First-principles data

Calculations on hexagonal RbTlS [P6₃/mmc, No. 194] with r²SCAN yield a formation energy from the elements of -0.74 eV/atom.

Calculations on Fe7ZnC [I-4m2] with GGA-PBE yield a formation energy from the elements of 0.05 eV/atom.

Calculations on monoclinic Na₃ScBr₆ [P2₁/c, No. 14] with GGA-PBE yield a formation energy from the elements of -1.63 eV/atom.

Calculations on monoclinic K₃NaMgTeO₆ [C2, No. 5] with r²SCAN yield a formation energy from the elements of -1.84 eV/atom.

With HSE, we obtain for Cs3AgAu2Sb2 [C2/m] a formation energy from the elements of -0.50 eV/atom.

Calculations on monoclinic GdBi₂O₄(IO₃) [Cm, No. 8] with r2SCAN+rVV10 yield a formation energy from the elements of -1.63 eV/atom.

Calculations on lithiated spinel LiVO₂ with r2SCAN+rVV10 yield a formation energy from the elements of -2.59 eV/atom.

Calculations on CaHf4O9 [I-4] with r²SCAN yield a formation energy from the elements of -3.69 eV/atom.

With r2SCAN+U, we obtain for garnet-type Ca₃Fe₂Ge₃O₁₂ a formation energy from the elements of -2.44 eV/atom.

With r²SCAN, we obtain for tetragonal Ba₃Zr₂Os₂O₁₂ [P4̄m2, No. 115] a formation energy from the elements of -2.68 eV/atom.

Calculations on RbKTc2Cl6 [Fm-3m] with r²SCAN yield a formation energy from the elements of -1.25 eV/atom.

With r2SCAN+rVV10, we obtain for orthorhombic ordered YBr₀.₅Cl₂.₅ [Amm2, No. 38] a formation energy from the elements of -2.50 eV/atom.

With GGA-PBE, we obtain for hexagonal AcAuZn [P6₃/mmc, No. 194] a formation energy from the elements of -0.66 eV/atom.

Calculations on monoclinic Rb₂ScSbSe₄ [P2/m, No. 10] with r2SCAN+rVV10 yield a formation energy from the elements of -1.32 eV/atom.

Calculations on tetragonal Ag₂NiVS₄ [P4̄2c, No. 112] with r²SCAN yield a formation energy from the elements of -0.54 eV/atom.

Calculations on monoclinic ThFeNi₂Pt₂ [Cm, No. 8] with r²SCAN yield a formation energy from the elements of -0.54 eV/atom.

With r2SCAN+U, we obtain for cubic KFePdF₆ [F4̄3m, No. 216] a formation energy from the elements of -2.36 eV/atom.

Calculations on tetragonal rubidium tetrafluoroaurate (RbAuF₄) [I4/mcm, No. 140] with HSE yield a formation energy from the elements of -1.84 eV/atom.

Calculations on Zr6OsAs2 [P-62m] with r²SCAN yield a formation energy from the elements of -0.80 eV/atom.

Calculations on triclinic Hg₅Al₂Br₈ [P1̄, No. 2] with r2SCAN+D4 yield a formation energy from the elements of -0.83 eV/atom.

With r²SCAN, we obtain for tetragonal Mn₉O₈Cl₂ [P4̄m2, No. 115] a formation energy from the elements of -1.84 eV/atom.

Calculations on BeSiTe3 [C2/m] with r2SCAN+rVV10 yield a formation energy from the elements of -0.16 eV/atom.

With r²SCAN, we obtain for monoclinic GdYZr₃N₅ [Cm, No. 8] a formation energy from the elements of -1.92 eV/atom.

Calculations on Cd4Fe16V3O32 [R3m] with r2SCAN+U yield a formation energy from the elements of -1.70 eV/atom.

With r2SCAN+U, we obtain for trigonal Na₅Ni₃F₁₈ [P312, No. 149] a formation energy from the elements of -2.08 eV/atom.

With r2SCAN+D4, we obtain for triclinic H₃IO₂ [P1, No. 1] a formation energy from the elements of -0.77 eV/atom.

With r2SCAN+rVV10, we obtain for monoclinic CoMnPN₃ [P2₁, No. 4] a formation energy from the elements of -0.51 eV/atom.

With r²SCAN, we obtain for tetragonal Ca₂W₂Si₂C [I4/mmm, No. 139] a formation energy from the elements of -0.28 eV/atom.

With r2SCANh, we obtain for Ba2YBiO6 [C2/m] a formation energy from the elements of -2.67 eV/atom.

Calculations on orthorhombic BaVHO₂ [Cmcm, No. 63] with r2SCAN+U+rVV10 yield a formation energy from the elements of -2.14 eV/atom.

Calculations on tetragonal Ba₂ZrO₄ [P4/mmm, No. 123] with r2SCAN+rVV10 yield a formation energy from the elements of -3.43 eV/atom.

Calculations on hexagonal vanadium monoxide (VO) [P6₃/mmc, No. 194] with r2SCAN+U yield a formation energy from the elements of -2.09 eV/atom. As measured, VO (Fm-3m) has a formation enthalpy of -431.7 kJ/mol (298 K, Kubaschewski thermochemical tables).